rev-vdW-DF2 gives neutral antisite tellurium on the molybdenum sublattice (TeMo) in WMoS3Te (space group P3m1) (24-atom cell, from the pure elements) an energy of formation of 4.65 eV.
PET-MAD-S 1.6+D3(BJ) (machine-learned potential) gives Ag2BrI (space group R3m) an E_form of -0.46 eV/atom.
DFT (r2SCAN) gives the (001) surface plane of rock-salt lead(II) telluride (space group Fm-3m) (19.3 Å film) a mean nearest-neighbour (NN) spacing of 3.107 Å, a slab thickness between the outermost nuclei of 16.39 Å and a minimum interatomic distance of 3.058 Å.
PBE+D3(BJ) predicts that a sheet of NbWS2Se2 (space group Cm) (1 layer) has an E_form of -0.76 eV/atom.
DFT (PBE) gives the (10-10) surface plane of ScInGa2O6 (space group P-3m1) (5.7 Å film) a CBM depth below vacuum of 4.57 eV.
DFT (LDA) predicts that a sheet of MgZnCl4 (space group C2/m) (4 layers) has an ionization potential of 8.04 eV.
DFT (PBEsol) predicts that a neutral N vacancy in Ca4In2N (space group I41/amd) (28-atom cell) has an average outward breathing displacement of the defect's nearest neighbours of 0.119 Å and a displacement d_max of the most displaced host atom of 0.181 Å.
DFT (LDA) predicts that a sheet of r-boron nitride (space group R3m) (2 layers) has a calculated smallest direct gap of 4.367 eV. When BN (hexagonal (h-BN), P63/mmc) is measured, the smallest direct gap is 6.45 eV (film, doped, 300 K, photocurrent excitation spectroscopy).
RPBE gives a neutral interstitial fluorine atom (F_i) in Ge3N4 (germanium(IV) nitride) (space group I-43d) (28-atom cell, N-rich) (remark: doubtful: it includes the strain energy of another functional's geometry) an energy of formation of 1.41 eV.
DFT (PBE) gives the (010) surface plane of SnSiO4 (space group Cmmm) (13.0 Å film) a CBM depth below vacuum of 5.86 eV.
r²SCAN+rVV10 gives a sheet of β-zirconium nitride chloride (1 layer) an effective mass of electrons of 0.54 m₀.
DFT (PBE) gives a neutral interstitial nitrogen atom (N_i) in modified-fluorite ruthenium(IV) oxide (24-atom cell, O-rich) (remark: doubtful: it includes the strain energy of another functional's geometry) an energy of formation of 5.72 eV.
DFT (PBEsol) predicts that CoNi4Si5 (space group Cmmm) has a DOS within ~0.4 eV of EF of 0.356 states/eV per atom.
DFT (r2SCAN) predicts that neutral antisite nickel on the aluminum sublattice (NiAl) (next to 10 Al and 2 Ni) in NiAl5 (space group P2/m) (36-atom cell) has a DOS within ~0.4 eV of EF of 0.354 states/eV per atom.
DFT (PBEsol) gives a neutral molybdenum-site vacancy (VMo) (next to 3 S and 3 Te) in a sheet of Mo3S4Te2 (27-atom cell) (remark: doubtful) a WF of 4.48 eV.
DFT (PBE) predicts that the (100) surface plane of ZrCuSi2 (space group P4/nmm) (3.7 Å film) (remark: doubtful: it includes the strain energy of another functional's geometry) has a γ_surf of 1.67 J/m².
DFT (PBE) predicts that Pt5CdP (space group P4/mmm) has an atomic volume of 16.1 Å³/atom.
DFT (LDA) gives a sheet of SnGeSeTe (space group Pmc21) (2 layers) (remark: doubtful) a CBM depth below vacuum of 3.93 eV.
HSE03 gives the (10-10) surface plane of Pb3STe2 (space group P-3m1) (7.8 Å film) a calculated bandgap energy of 0.89 eV.
rev-vdW-DF2 gives HfVSe4 (space group C2/m) an average layer spacing d_avg of 6.102 Å.
r²SCAN+D3(BJ)-ATM gives the (11-20) surface of ilmenite-type MgSnO3 (space group R-3) (10.7 Å film) a γ_surf of 1.92 J/m².
optB86b-vdW predicts that a sheet of InSbSeTe2 (space group R3m) (2 layers) (remark: doubtful) has a CBM depth below vacuum of 5.32 eV.
DFT (PBE) gives a (311) film of Pd (palladium) (about 10 Å thick, with Cu for the outermost Pd) a DOS within ~0.2 eV of EF of 1.641 states/eV per atom.
DFT (r2SCAN) gives α-Bi2SeO5 a calculated width of the largest electronic gap close to EF of 3.391 eV and a calculated energy gap between occupied and unoccupied states of 3.391 eV.